crystal, space group, case, theory, remark, result, experiment
Ga5Al3AsSb7, Pmm2, "neutral antisite Ga on the Al sublattice (GaAl) (site 3 of 3), 32-atom supercell", r2SCAN, -, calculated widest gap in the density of states around E_F 0.586 eV; calculated E_gap (HOMO-LUMO) 0.586 eV, -
HZnOF, Pnma, "Al substituting for Zn, 1 in 8", r2SCAN, -, calculated widest gap in the density of states around E_F 3.164 eV; calculated E_gap (HOMO-LUMO) 0.000 eV, "undoped HZnOF (Pna21): optical gap = 3.25 eV (298 K, indirect transition assumed, UV-Vis Tauc plot)"
β-Si3N4, -, -, HLE16, -, calculated widest gap in the density of states around E_F 5.103 eV; calculated E_gap (HOMO-LUMO) 5.103 eV, Si3N4 (amorphous): band gap = 5.0 eV (298 K)
4H-ZnS, -, "Te replacing S (TeS) (site 1 of 2), substituted fraction x = 1/16", LMBJ, -, calculated widest gap in the density of states around E_F 3.138 eV; calculated E_gap (HOMO-LUMO) 3.138 eV, "undoped ZnS (4H, P63mc): band gap = 3.85 eV"
scandium zinc tin nitride (Sc2ZnSnN4), Pm, -, r2SCAN, -, calculated widest gap in the density of states around E_F 1.204 eV; calculated E_gap (HOMO-LUMO) 1.204 eV, -
As2S2Se, -, "P replacing As (PAs) (site 2 of 2) in a sheet, substituted fraction x = 1/8", HSE06, -, calculated widest gap in the density of states around E_F 2.906 eV; calculated E_gap (HOMO-LUMO) 2.906 eV, -
GaAl3As3Sb, Pmm2, -, HSE12s, -, calculated widest gap in the density of states around E_F 1.533 eV; calculated E_gap (HOMO-LUMO) 1.533 eV, -
magnesium yttrium hafnium oxide (MgY2HfO6), R3, "neutral antisite Y on the Hf sublattice (YHf), 40-atom supercell", HSE06, -, calculated widest gap in the density of states around E_F 5.834 eV; calculated E_gap (HOMO-LUMO) 0.341 eV; M_tot per cell 1 μB; largest on-site spin moment 0.235 μB, -
GaAl3P2As2, P-4m2, "neutral Al-on-As antisite, 32-atom cell", r2SCAN, "doubtful: the moment doesn't fit the electron count, so bands are partly filled on this k-mesh", calculated widest gap in the density of states around E_F 0.432 eV; calculated E_gap (HOMO-LUMO) 0.000 eV, -
calcium aluminum oxide (Ca2Al2O5), Ima2, "Au replacing Al (AuAl) (6-fold site), substituted fraction x = 1/8", HSE03, -, calculated widest gap in the density of states around E_F 3.506 eV; calculated E_gap (HOMO-LUMO) 3.506 eV, -
Pb8S3SeTe4, R-3m, "Ga replacing Pb (GaPb) (next to 2 S, 1 Se and 3 Te), substituted fraction x = 1/16", LDA, -, calculated widest gap in the density of states around E_F 0.264 eV; calculated E_gap (HOMO-LUMO) 0.000 eV, -
TiSnS3Se, -, "neutral antisite Sn on the Ti sublattice (SnTi) (next to 4 S and 2 Se) in a sheet, 36-atom supercell", HSE12s, -, calculated widest gap in the density of states around E_F 1.263 eV; calculated E_gap (HOMO-LUMO) 1.263 eV, -
scheelite-type LuVO4, I4_1/a, "Sr replacing Lu (Sr_Lu), substituted fraction x = 1/4", BEEF-vdW, -, calculated widest gap in the density of states around E_F 2.622 eV; calculated E_gap (HOMO-LUMO) 0.000 eV, undoped LuVO4 (I41/amd): band gap = 3.8 eV (single crystal)
Cd6S5Se, P2/m, "Br replacing S (BrS) (site 3 of 3), substituted fraction x = 1/10", r2SCAN+D3(BJ), -, calculated widest gap in the density of states around E_F 0.398 eV; calculated E_gap (HOMO-LUMO) 0.000 eV, -
AgAlTe2, I-42d, "Fe substituting for Ag, 1 in 8", HSE06, -, calculated widest gap in the density of states around E_F 1.374 eV; calculated E_gap (HOMO-LUMO) 1.374 eV; M_tot per cell 3 μB; largest on-site spin moment 2.902 μB, "undoped AgAlTe2 (chalcopyrite, I-42d): band gap = 2.27 eV (300 K)"
cesium lanthanum iodide (Cs3LaI6), P4_2/m, "Cl replacing I (ClI) (5-fold site), substituted fraction x = 1/24", HISS, -, calculated widest gap in the density of states around E_F 4.692 eV; calculated E_gap (HOMO-LUMO) 4.692 eV, -
Lu2Si2O7, C2/m, "Rh replacing Si (RhSi), x_Rh = 16.7%", DD-r2SCANH, -, calculated widest gap in the density of states around E_F 4.605 eV; calculated E_gap (HOMO-LUMO) 4.605 eV; M_tot per cell 1 μB; largest on-site spin moment 0.547 μB, "undoped Lu2Si2O7 (C2/m): optical gap = 7.15 eV (10 K, exciton peak in synchrotron VUV luminescence excitation)"
SrMg2Ti2O7, Imm2, -, r2SCAN, -, calculated widest gap in the density of states around E_F 2.618 eV; calculated E_gap (HOMO-LUMO) 2.618 eV, -
La4Cu4O4SSe3, P4mm, -, DD-r2SCANH, -, calculated widest gap in the density of states around E_F 2.871 eV; calculated E_gap (HOMO-LUMO) 2.871 eV, -
mercury zinc selenide (HgZn7Se8), Pm, "neutral missing Se atom (VSe) (site 5 of 8), 32-atom supercell", GW (G0W0@HSE06), -, calculated widest gap in the density of states around E_F 2.062 eV; calculated E_gap (HOMO-LUMO) 2.062 eV, -
FeSeS, P2_1/c, "neutral S self-interstitial (S_i), 24-atom supercell", PBEsol, -, calculated widest gap in the density of states around E_F 0.207 eV; calculated E_gap (HOMO-LUMO) 0.207 eV, -
indium aluminum antimonide (InAl3Sb4), I-42m, -, DD-RSH-CAM+SOC, -, calculated widest gap in the density of states around E_F 1.350 eV; calculated E_gap (HOMO-LUMO) 1.350 eV, -
indium gallium aluminum phosphide (In2GaAlP4), Pc, "neutral antisite In on the Al sublattice (InAl), 32-atom supercell", r2SCAN+D3(BJ)-ATM, -, calculated widest gap in the density of states around E_F 1.635 eV; calculated E_gap (HOMO-LUMO) 1.635 eV, "undoped Al0.25Ga0.25In0.5P (alloy, F-43m): band gap = 2.25 eV (disordered alloy, at direct-indirect crossover composition)"
GeSe2, I-42d, "Cd replacing Ge (CdGe), substituted fraction x = 1/16", DD-PBE0, -, calculated widest gap in the density of states around E_F 1.958 eV, "undoped GeSe2 (amorphous): optical gap = 2.18 eV (298 K, Tauc gap)"